Benchmark for C18H12 (P21/c)

Volume: calculated: r2SCAN+rVV10 9.53 Å³/atom | experiment: 9.61 Å³/atom (293 K, diffraction); 10.26 Å³/atom (295 K, diffraction)